DFT results

formula; symmetry; case; lab value; functional; volume [Å³/atom]
GeSiO4; P21/c; -; -; rigid-ion Morse (force field); 8.9
Ga₆Co₆Y; Immm; -; -; DFT-PBE; 13.7
AlGaAsSb; Cm; -; -; PET-MAD-S 1.6 (machine-learned potential); 25.9
Ni₃Ta; Fm3̄m; -; Ni3Ta (Pmmn): volume 12.22 Å³/atom (diffraction); revPBE; 12.8
TaSiC₂; P6₃mc; -; -; MACE-MPA-0 (machine-learned potential); 12.5
2H-InCuO₂; -; -; InCuO2 (R-3m): volume 13.60 Å³/atom (diffraction); DFT-r2SCAN; 13.7
Er₂CH₂; I4̄m2; -; -; DFT-PBEsol; 20.3
InSb; P6₃/mmc; -; InSb (F-43m): volume 34.12 Å³/atom (diffraction); DFT-r2SCAN; 28.6
OsPAs; Pmn2₁; at 2 GPa; -; DFT-PBE; 16.0
HfZr₂N₃; Immm; -; -; DFT-PBEsol; 11.6
Sn₃CaBa₂O₉; P3̄m1; -; -; SevenNet-0 (machine-learned potential); 14.3
brookite TiO₂; -; +0.8% (010) biaxial strain; unstrained TiO2 (Pbca): volume 10.72 Å³/atom (diffraction); DFT-PBE; 11.0
Sn₂Cs₂Cl₃Br₃; P4mm; +1.6% (110) biaxial strain; -; PET-OMAD-S+D3(BJ) (machine-learned potential); 35.0
Sr₂AsF; P4/mmm; -3% (001) biaxial strain; -; DFT-PBEsol; 24.1
Ag₃NbLi₄O₈; C2/m; -; -; DFT-PBEsol; 10.7
MoP; P-6m2; -2.4% biaxial strain in the (0001) plane; unstrained MoP (P-6m2): volume 14.35 Å³/atom (diffraction); WC; 13.8